{"formula": "Pb2PtMoCl12", "sg": "C2/m, No. 12", "xc": "DFT-PBE", "net magnetization [μ_B/atom]": 0.12}
{"formula": "marcasite-type OsSb2", "measured": "volume = 21.24 Å³/atom (298 K, diffraction)", "xc": "DFT-PBEsol", "volume [A^3/atom]": 21.3}
{"formula": "ZnO", "sg": "R-3m, No. 166", "case": "constrained to the NiO lattice", "xc": "SevenNet-l3i5 (machine-learned potential)", "maximum zone-centre phonon frequency ω_max of the modelled cell [cm⁻¹]": 516.1}
{"formula": "TaN", "sg": "P6_3/mmc, No. 194", "xc": "DFT (LDA)", "electronic density of states near the Fermi level (within about 0.2 eV) [states/eV per atom]": 0.176, "Fermi-surface average of v_F [10⁵ m/s]": 4.126}
{"formula": "GeSi3O8", "sg": "C2/m, No. 12", "case": "-1% uniaxial strain parallel to [001]", "xc": "DFT-PBE", "average electron effective mass [m₀]": 0.43}
{"formula": "Ir2GeSi", "sg": "P2_1, No. 4", "case": "+1.5% (001) biaxial strain, out-of-plane dimension fixed", "xc": "PET-MAD-S 1.6 (machine-learned potential)", "strain energy [meV/atom]": 8.383, "average in-plane normal stress (+ tensile, − compressive) [GPa]": 6.151}
{"formula": "SrBaRhO4", "sg": "I4mm, No. 107", "case": "under biaxial strain of +1.2% in the (001) plane", "xc": "DFT-PBEsol", "volume [A^3/atom]": 14.5}
{"formula": "InBAsSb", "sg": "P3m1", "xc": "PET-MAD-S 1.6 (machine-learned potential)", "enthalpy of formation [eV per atom]": 0.12}
{"formula": "Fe4CoPdNi2", "sg": "P4/mmm", "xc": "DFT-PBE", "volume [A^3/atom]": 12.2}
{"formula": "ZrPtS2Se2", "sg": "C2/m, No. 12", "xc": "PBE+D3(BJ)", "volume [A^3/atom]": 20.9}
{"formula": "cubic HfO2", "measured": "HfO2 (phase not stated): band gap = 5.68 eV (approximate value)", "xc": "GW (G0W0 from PBE)", "calculated VBM–CBM gap [eV]": 5.49}
{"formula": "Ga4PBi2Sb", "sg": "I-42m, No. 121", "xc": "PBE+D3", "volume [A^3/atom]": 28.3}